DFT results

Compound  Space group  Case  Method  Remark  Result  experimental value
InAlAsSb  Pmm2  -  PBE0  -  computed band gap 1.6 eV  -
SrPbPI  -  two-dimensional (2D) nanosheet  HSE06  doubtful  ionization potential 6.5 eV  -
MoSe2  -  two-dimensional (2D) nanosheet  PBE+D2  -  computed smallest direct gap 1.557 eV  -
Ti2HfSiS8  Pmmm, orthorhombic  superlattice with a 1 + 1 repeat  PW91  doubtful: it includes the strain energy of another functional's geometry  formation energy -1.1 eV per atom  -
WMoSe2S2  P-6m2, hexagonal  superlattice with a 4 + 4 repeat  HSE06@PBE  -  computed band gap 0.9 eV  WMoSe2S2 (alloy, P63/mmc): optical gap = 1.74 eV (nanostructure, UV-Vis absorbance)
HfSe2  -  two-dimensional (2D) nanosheet, two monolayers stacked with a 180° twist, selenium above hafnium  optB86b-vdW  -  computed band gap 0.5 eV  -
BiSbTe3  -  two-dimensional (2D) nanosheet, 180°-twisted bilayer with Te directly above non-interfacial Te  r2SCAN+D4  doubtful  ionization potential 4.8 eV  -
HfSeTe  -  two-dimensional (2D) nanosheet, double layer, interlayer rotation 180°, Te–Te eclipsed across the interface  r2SCAN  -  work function 4.8 eV  -
Zn3Cd3S2Se2Te2  Pc, monoclinic  superlattice with a 2 + 2 repeat  Stillinger-Weber (force field)  -  bulk modulus 64 GPa  -
HfSTe  -  two-dimensional (2D) nanosheet, double layer, interlayer rotation 180°, Te–Te eclipsed across the interface  rSCAN  -  work function 4.8 eV  -
ScVSiGe  Pm, monoclinic  superlattice with a 1 + 1 repeat  r2SCAN  -  computed band gap 0.0 eV  -
In3AlAs2P2  Cm, monoclinic  superlattice with a 4 + 4 repeat  PBEsol  -  mean distance from As to its 4 nearest neighbours 2.579 Å; mean distance from P to its 4 nearest neighbours 2.514 Å  -